r2SCAN gives hexagonal AuSc3C (P-6, hexagonal) an average volume per atom of 17.4 A^3/atom.
r2SCAN predicts that cubic Ga6TcGd2 (Fm-3m, cubic) has an average volume per atom of 18.9 A^3/atom.
r2SCAN+U predicts that monoclinic CoCsPO4 (P2_1/c, monoclinic) has an average volume per atom of 16.8 A^3/atom. In the lab, it shows a volume of 16.73 Å³/atom (diffraction).
r2SCAN gives orthorhombic AlGaCuV (Pmmm, orthorhombic) an average volume per atom of 13.3 A^3/atom.
r2SCAN+rVV10 predicts that tetragonal CsPbIBr2 (cesium lead iodide dibromide) (P4/mbm, tetragonal) has an average volume per atom of 41.5 A^3/atom.
r2SCAN gives trigonal CsDyS2O8 (P-3, trigonal) an average volume per atom of 17.9 A^3/atom.
r2SCAN predicts that trigonal PdZn2K3F9 (P-3m1, trigonal) has an average volume per atom of 14.0 A^3/atom.
r2SCAN predicts that hexagonal Ga3NiMg3Ge2 (P-62m, hexagonal) has an average volume per atom of 16.9 A^3/atom.
r2SCAN predicts that orthorhombic MgLi4N3H3 (Imm2, orthorhombic) has an average volume per atom of 8.3 A^3/atom.
r2SCAN gives monoclinic Ba2GeSi (P2_1/m, monoclinic) an average volume per atom of 32.4 A^3/atom.
r2SCAN predicts that tetragonal Zn4Pt2Y (P4_2/mnm, tetragonal) has an average volume per atom of 16.7 A^3/atom.
r2SCAN predicts that tetragonal Cu2Pt6Rh (P4_2/mnm, tetragonal) has an average volume per atom of 14.4 A^3/atom.
r2SCAN predicts that Hf2CSe MAX phase has an average volume per atom of 15.8 A^3/atom.
r2SCAN predicts that hexagonal In2PdIrMg4 (P-6m2, hexagonal) has an average volume per atom of 19.5 A^3/atom.
r2SCAN predicts that trigonal Sn4Ti8ON3 (P-3m1, trigonal) has an average volume per atom of 14.5 A^3/atom.
r2SCAN gives orthorhombic Rh3LaBAs (Cmcm, orthorhombic) an average volume per atom of 16.9 A^3/atom.
r2SCAN+rVV10 predicts that tetragonal Bi2Sr3BaO (I4mm, tetragonal) has an average volume per atom of 32.6 A^3/atom.
r2SCAN+rVV10 predicts that monoclinic VCsOCl4 (C2, monoclinic) has an average volume per atom of 26.1 A^3/atom.
r2SCAN predicts that tetragonal Fe2CaSi2 (I4/mmm, tetragonal) has an average volume per atom of 15.8 A^3/atom.
r2SCAN+rVV10 gives monoclinic CuLaSrTe3 (P2_1/m, monoclinic) an average volume per atom of 32.8 A^3/atom.
r2SCAN gives trigonal Cu6MgCa2 (P-3m1, trigonal) an average volume per atom of 17.2 A^3/atom.
r2SCAN gives Mn2N (P-31m) an average volume per atom of 11.1 A^3/atom.
r2SCAN predicts that orthorhombic Mn3Zr2 (Fdd2, orthorhombic) has an average volume per atom of 18.0 A^3/atom.
r2SCAN gives tetragonal Ti2Sc2Ge2N (I4/mmm, tetragonal) an average volume per atom of 16.4 A^3/atom.